We ran LDA on wolframite-type ScNbO4 (P2/c) (remark: doubtful) and found that its mean distance to the nearest neighbour is 1.912 Å.
When Li4GaBSb2 (R-3m) (periodic 2/2 multilayer) is calculated with PBE, the energy of formation is 0.01 eV per atom.
When RuRhCoNi (Pc) (2 + 2 superlattice) is calculated with PBEsol, the density of states within about 0.4 eV of the Fermi level is 1.251 states/eV per atom, the spin polarisation near the Fermi level is -20.50 % and the largest spin moment on one atom is 1.728 μB.
When rock-salt HfN (Fm-3m) is calculated with LDA, the volume is 11.2 Å³ per atom. When HfN (Fm-3m) is measured, the volume is 11.53 Å³/atom (diffraction).
We ran BLYP on LaYAl2O6 (R-3) (periodic 2/2 multilayer) and found that its energy of formation is -3.48 eV per atom.
When a 2D sheet of Sb2SeTe2 (bilayer, 180° twist, Te on top of Se) is calculated with PBEsol+D3(BJ) (remark: doubtful), the ionization potential is 5.21 eV.
We ran MACE-MPA-0 (machine-learned potential) on InAlPBi (P3m1) and found that its elastic constant C11 is 45.83 GPa, its elastic constant C12 is 40.38 GPa, its elastic constant C13 is 47.31 GPa, its elastic constant C33 is 75.21 GPa, its elastic constant C44 is 6.66 GPa and its highest zone-centre vibration of the computed cell is 346.8 cm⁻¹.
We ran PBE+D3(BJ) on a 2D sheet of ordered InSe0.5S0.5 (bilayer, 180° twist, S on top of In) and found that its binding energy of the two layers is 0.292 J/m².
We ran MACE-MPA-0 (machine-learned potential) on ordered CuIn0.5Ga0.5O2 (P-3m1) (periodic 1/1 multilayer) and found that its shear modulus (Hill average) is 43.81 GPa, its Young's modulus (Hill average) is 118.1 GPa, its highest zone-centre vibration of the computed cell is 658.0 cm⁻¹, its Poisson's ratio (Hill average) is 0.347, its longitudinal speed of sound in a polycrystal is 5.578 km/s and its transverse speed of sound in a polycrystal is 2.697 km/s.
We ran PBEsol on face-centered cubic Li and found that its density of states within about 0.4 eV of the Fermi level is 0.476 states/eV per atom, its Drude plasma energy (mean over directions) is 6.650 eV and its resistivity times mean free path, ρλ (mean over directions) is 9.334 10⁻¹⁶ Ω m². Measurements on Li (Im-3m) find a plasma energy of 6.4 eV (Drude fit to optical data).
When PdNiGeSi (Pm) is calculated with LDA, the density of states within about 0.4 eV of the Fermi level is 0.306 states/eV per atom.
We ran PBE on Fe2PtB3 (Cmcm) (remark: not the ground state) and found that its net moment is 0.22 μB per atom.
When a 2D sheet of MoSe2 is calculated with HSE06@PBE, the computed smallest direct gap is 2.061 eV.
When FeCo2Ni (P4/mmm) is calculated with LDA, the density of states within about 0.4 eV of the Fermi level is 0.908 states/eV per atom, the spin polarisation near the Fermi level is -51.56 % and the largest spin moment on one atom is 2.708 μB.
When CuNiInSb (Pm) (periodic 1/1 multilayer) is calculated with LDA, the energy of formation is -0.07 eV per atom.
We ran LAK on HfSnCO (R3m) (remark: doubtful) and found that its hole mass (harmonic mean over directions) is 0.468 m_e.
When Nb6IrAu (Pm-3) (periodic 1/1 multilayer) is calculated with SCAN, the computed band gap is 0.00 eV.
We ran r²SCAN on PtNiSi2 (Pmn21) (remark: doubtful: it includes the strain energy of another functional's geometry) and found that its energy of formation is -0.56 eV per atom.
We ran PBE+D3(BJ) on MoTeSe (R3m) and found that its hole mass (harmonic mean over directions) is 1.039 m_e, its shear modulus (Hill average) is 39.80 GPa, its Young's modulus (Hill average) is 95.63 GPa, its elastic constant C11 is 159.5 GPa, its elastic constant C12 is 36.23 GPa and its elastic constant C13 is 20.20 GPa.
We ran PET-MAD-S 1.6 (machine-learned potential) on ordered Zr0.5Ti0.5Si0.5Ge0.5 (Pm) and found that its elastic Debye temperature is 473.2 K.
When AlAg (Pmma) (periodic 3/3 multilayer) is calculated with r²SCAN, the density of states within about 0.4 eV of the Fermi level is 0.254 states/eV per atom.
When NiPd (P-6m2) (1 + 1 superlattice) is calculated with PBE, the density of states within about 0.4 eV of the Fermi level is 1.650 states/eV per atom, the spin polarisation near the Fermi level is -68.78 % and the largest spin moment on one atom is 0.839 μB.
We ran PBE+D3 on Na4SiGeO6 (Cm) (2 + 2 superlattice) and found that its volume is 13.6 Å³ per atom.
We ran PBE+D3(BJ) on a sheet of Bi2Se3 and found that its energy of formation is -0.32 eV per atom.